Computed values

formula; symmetry; case; theory; result; experimental value
LiZnIn2; R-3m; -; DFT-HSE06; bulk modulus 38 GPa; -
C5H6N2O5; P-1; at 6 GPa; vdW-DF-cx; calculated smallest direct gap 2.525 eV; -
triclinic InGaB2N4; P1, no. 1; -; DFT-r2SCAN; "density 5.885 g/cm³; mean distance to the nearest neighbour 1.734 Å; lattice constant a 6.031 Å; lattice constant b 6.034 Å; lattice constant c 6.452 Å"; -
orthorhombic Fe3In2Si4; Cmcm, no. 63; -; DFT (LDA); density of states within about 0.4 eV of the Fermi level 0.434 states/eV per atom; -
A15 Cr3Pt; Pm-3n; -; DFT-PBEsol; volume 12.3 Å³/atom; volume 13.08 Å³/atom (diffraction)
rhombohedral CaPbTl2Se2Cl2; R3m, no. 160; -; rev-vdW-DF2; calculated band gap 1.17 eV; -
tetragonal SrAg4; I4/mmm, no. 139; -1.6% biaxial strain in the (100) plane; DFT-PBEsol; "density of states within about 0.2 eV of the Fermi level 0.357 states/eV per atom; energy relative to the unstrained cell 1.408 meV/atom; mean in-plane stress, positive in tension -0.693 GPa"; -
tetragonal LiAgAl2Se4; I-4, no. 82; -; DFT-r2SCAN; calculated smallest direct gap 2.704 eV; -
monoclinic WHf3S4Se4; Cc, no. 9; -; PET-MAD-S 1.6 (machine-learned potential); "shear modulus (Hill average) 25.92 GPa; Young's modulus (Hill average) 64.89 GPa; highest zone-centre vibration of the computed cell 332.7 cm⁻¹; energy relative to the R3m order 4.249 meV/atom; Poisson's ratio (Hill average) 0.252; longitudinal speed of sound in a polycrystal 3.345 km/s"; -
monoclinic C4HN5; P21/c, no. 14; +2.4% biaxial strain in the (010) plane, other dimensions held; DD-r²SCANH; calculated smallest direct gap 7.162 eV; -
L12 Fe3Ga; -; -; r²SCAN+SOC; "density of states within about 0.2 eV of the Fermi level 0.374 states/eV per atom; largest spin moment on one atom 2.511 μB; largest orbital moment on one atom, in size 0.045 μB"; Fe3Ga (Fm-3m): ordered moment 2.5 μB (for Fe)
orthorhombic Nb4Mo2Si3Ge; Imma, no. 74; -; PET-OMat-S (machine-learned potential); "transverse speed of sound in a polycrystal 3.721 km/s; elastic Debye temperature 491.5 K"; -